{"formula": "Al2PAs", "sg": "Pmn2_1, orthorhombic", "case": "(110) facet, 6.8 Å thin film", "xc": "HSE06@PBE", "calculated band-gap energy [eV]": 2.51}
{"formula": "NbTa3Al4O16", "sg": "Immm, orthorhombic", "xc": "r2SCAN", "calculated band-gap energy [eV]": 2.15}
{"formula": "PtPdCl4", "sg": "Pc, monoclinic", "case": "two-dimensional crystal, layer count 2", "xc": "PBE+D3(BJ)", "calculated band-gap energy [eV]": 1.07}
{"formula": "Si (elemental silicon)", "sg": "C2/m, monoclinic", "experiment": "Si (diamond, Fd-3m): band gap 1.14 eV", "xc": "vdW-DF-C09", "calculated band-gap energy [eV]": 0.18}
{"formula": "InGaAlAs3", "sg": "P63mc", "xc": "PBEsol", "remark": "doubtful: the gap is so narrow that the bands may be crossed or inverted", "calculated band-gap energy [eV]": 0.11}
{"formula": "GeZrO4", "sg": "Cmmm", "case": "(100) surface, 6.6 Å film", "xc": "HSE06@PBE", "calculated band-gap energy [eV]": 3.24}
{"formula": "rock-salt tin monotelluride", "sg": "Fm-3m, cubic", "case": "(001) facet, 9.4 Å thin film", "experiment": "bulk SnTe (rock-salt, Fm-3m): band gap 0.3 eV (0 K, direct)", "xc": "HSEsol", "calculated band-gap energy [eV]": 0.51}
{"formula": "wurtzite zinc monoxide", "experiment": "band gap 3.44 eV (0 K, direct)", "xc": "PBE+D3", "calculated band-gap energy [eV]": 0.73}
{"formula": "rhombohedral boron nitride", "case": "two-dimensional crystal, number of layers: 1", "experiment": "BN (R3m): optical gap 6.15 eV (film, 1 layer, 4 K, deep-UV reflectance contrast)", "xc": "HSE06", "calculated band-gap energy [eV]": 5.64}
{"formula": "α-cristobalite SiO2", "sg": "P41212", "case": "(001) surface, 21.1 Å film", "experiment": "bulk SiO2 (phase not stated): band gap 9.0 eV (300 K)", "xc": "HSE06@PBE", "calculated band-gap energy [eV]": 5.75}
{"formula": "InP (indium monophosphide)", "case": "(110) thin film, ~8 Å thick", "xc": "PW91", "calculated band-gap energy [eV]": 1.29}
{"formula": "MoSeTe", "sg": "P3m1", "case": "sheet, 3 layers", "xc": "HSE06@PBE", "calculated band-gap energy [eV]": 1.00}
{"formula": "NaCl-type magnesium selenide", "case": "(001) facet, 10.9 Å thin film", "experiment": "bulk MgSe (zincblende, F-43m): band gap 4.0 eV", "xc": "LDA", "calculated band-gap energy [eV]": 1.91}
{"formula": "vacancy-ordered double perovskite cesium hexachlorostannate(IV)", "case": "(111) facet, 12.4 Å thin film", "experiment": "bulk Cs2SnCl6 (Fm-3m): optical gap 4.89 eV (powder, diffuse reflectance)", "xc": "HSE06@PBE", "calculated band-gap energy [eV]": 4.21}
{"formula": "alpha-molybdic oxide", "sg": "Pnma, orthorhombic", "case": "two-dimensional crystal, layer count 2", "experiment": "bulk MoO3 (orthorhombic layered, Pnma): band gap 3.0 eV", "xc": "vdW-DF-cx", "calculated band-gap energy [eV]": 1.56}
{"formula": "Al3GaN4", "sg": "Cm, monoclinic", "experiment": "Al0.75Ga0.25N (alloy, wurtzite, P63mc): band gap 5.25 eV (film, 300 K, deep-UV photoluminescence)", "xc": "HSE06@PBE", "calculated band-gap energy [eV]": 4.84}